| compound | symmetry | case | theory | mean atomic volume [Å3/atom] | experimental value |
|---|---|---|---|---|---|
| AlGaN2 | P3m1 | (0001) in-plane biaxial strain of +1% | PET-MAD-S 1.6 (machine-learned potential) | 11.1 | - |
| Mo2SSe3 | Pmn21 | -1.6% biaxial strain in the (001) plane | rev-vdW-DF2 | 19.4 | - |
| Li2Nb2O7Sr | I4/mmm | (001) in-plane biaxial strain of -1% | PBE | 12.2 | unstrained Li2Nb2O7Sr (I4/mmm): volume 11.76 Å³/atom (diffraction) |
| rock-salt tantalum carbide | Fm-3m | - | r2SCAN | 11.2 | volume 11.04 Å³/atom (diffraction) |
| MnWSb2 | P-3m1 | - | PBE | 20.6 | - |
| Ga2GdPt2 | P4/nmm | - | PBE+U | 18.9 | - |
| CuAu-ordered silver indium selenide | - | - | LDA | 26.4 | AgInSe2 (I-42d): volume 27.00 Å³/atom (diffraction) |
| WTiMo2Te8 | Pm | - | PBE+D3(BJ) | 24.2 | - |
| AsBr4Li | R-3m | - | rVV10 | 25.3 | - |
| AlIn4N8Y3 | C222 | under uniaxial strain of +3% in the [100] direction | PBEsol | 13.0 | - |
| Mn2SiTeO7 | Cm | - | PBEsol | 11.8 | - |
| Co3FeNi3Pt | P4mm | under uniaxial strain of +2% in the [001] direction | PET-OMat-S (machine-learned potential) | 11.6 | - |
| Al4GeO8 | C2/m | - | PBEsol | 10.0 | - |
| Fe2MgP | Pnma | - | PBE | 13.1 | - |
| Ba2Cl2N2Si | C2/m | at 2 GPa | r2SCAN+rVV10 | 24.5 | - |
| scandium tantalate (ScTaO4) | P-4m2 | - | LDA | 10.1 | - |
| Si4TaTi3 | Pmmm | under uniaxial strain of -1.6% in the [100] direction | LDA | 14.1 | - |
| GaAlO3 | Cm | +2% biaxial strain in the (001) plane | PET-OMAD-S+D3(BJ) (machine-learned potential) | 10.1 | - |
| NaCuB2Te4 | I422 | at 2 GPa | PET-MAD-S 1.6 (machine-learned potential) | 21.3 | - |
| LuTiSO6 | P312 | - | PBEsol | 10.9 | - |
| Cl2NbP2Sc | P-6m2 | - | PBE+D3(BJ) | 18.8 | - |
| Li4Ti2SiGeO10 | P-4m2 | - | PBEsol | 10.3 | - |
| CsRb | P4/mmm | (100) in-plane biaxial strain of +2% | PBE | 106.6 | - |
| B-niobium(V) oxide | - | - | PBEsol+U | 12.0 | volume 11.91 Å³/atom (diffraction) |